Simulation summary

PW91 gives a Cs2GeCl6(111) slab [Fm-3m, #225] (17.7 Å film) an E_vac − E_CBM of 4.3 eV. WC predicts that the (100) surface of epsilon-Ti2N [P42/mnm] (12.4 Å film) (remark: doubtful: it includes the strain energy of another functional's geometry) has a surface formation energy of 3.3 J m-2. As measured, undoped SiO2 (P42/mnm) has an optical gap of 8.75 eV (single crystal, 290 K, optical absorption threshold). HSEsol predicts that a neutral silicon vacancy defect in rutile-type SiO2 (24-atom cell) has a computed widest band gap in the vicinity of the Fermi level of 5.215 eV, a computed ε(lowest unoccupied) − ε(highest occupied) of 0.000 eV, a total spin moment per cell of 4 Bohr magnetons and a largest atomic spin magnetic moment of 0.489 Bohr magnetons. GGA-PBEsol predicts that an AuYGe(11-20) slab [P6_3mc, #186] (4.4 Å film) has a surface formation energy of 1.4 J m-2.